Crystal  Space group  Theory  r2SCAN gap without SOC [eV]  measured
BaMg3GeN4  Cm  r2SCAN meta-GGA  2.02  -
Tl4PbSe3  I4/mcm  r2SCAN meta-GGA  0.10  Tl4PbSe3 (tetragonal, P4/ncc): band gap 0.34 eV (single crystal, ellipsometry / UV-vis diffuse reflectance)